First-principles data

With AM05, we obtain for Cd4Se5Zn (I-4m2) a mean atomic volume of 27.6 A^3/atom.
With MACE-MPA-0 (machine-learned potential), we obtain for AlAs3Ga3P (R3m) a mean atomic volume of 22.9 A^3/atom.
Calculations on PtAg2 (I4/mmm) with EAM (force field) yield a mean atomic volume of 15.9 A^3/atom.
With r2SCAN meta-GGA, we obtain for BaIn2 (Imma) a mean atomic volume of 32.6 A^3/atom.
Calculations on Cd2MgTe3 (P3m1) with r2SCAN meta-GGA yield a mean atomic volume of 34.8 A^3/atom.
Calculations on N2OTi2 (Cmc21) with PET-OMAD-S (machine-learned potential) yield a mean atomic volume of 16.2 A^3/atom.
Calculations on F6HgSn (R-3) with AM05 yield a mean atomic volume of 14.5 A^3/atom.
Calculations on Br3CaIK2 (Cm) (+2% uniaxial strain along [010]) with MACE-MPA-0 (machine-learned potential) yield a mean atomic volume of 36.9 A^3/atom.
With r2SCAN meta-GGA, we obtain for Cu3Hf2Rh (P4mm) a mean atomic volume of 15.2 A^3/atom.
With mBEEF, we obtain for MoSi2-type AlAu2 (I4/mmm) (+3% biaxial strain in the (110) plane) a mean atomic volume of 16.2 A^3/atom.
With PET-MAD-S 1.6 (machine-learned potential), we obtain for HgSSe2Zn2 (Cm) a mean atomic volume of 23.6 A^3/atom.
With r2SCAN meta-GGA, we obtain for F3Pd (R-3c) a mean atomic volume of 13.2 A^3/atom. Experimentally, it has a volume of 12.78 Å³/atom (diffraction).
With r2SCAN meta-GGA, we obtain for AlAsGa3P3 (R3m) a mean atomic volume of 20.9 A^3/atom.
With PET-OMat-S+D3(BJ) (machine-learned potential), we obtain for GeHfO8Pb2 (Imm2) a mean atomic volume of 12.7 A^3/atom.
Calculations on CsHO (Cmc21) (+1.5% biaxial strain in the (001) plane) with DFT (PBEsol) yield a mean atomic volume of 17.7 A^3/atom.
With HISS, we obtain for BaRh2Sb2 (I4/mmm) a mean atomic volume of 24.4 A^3/atom.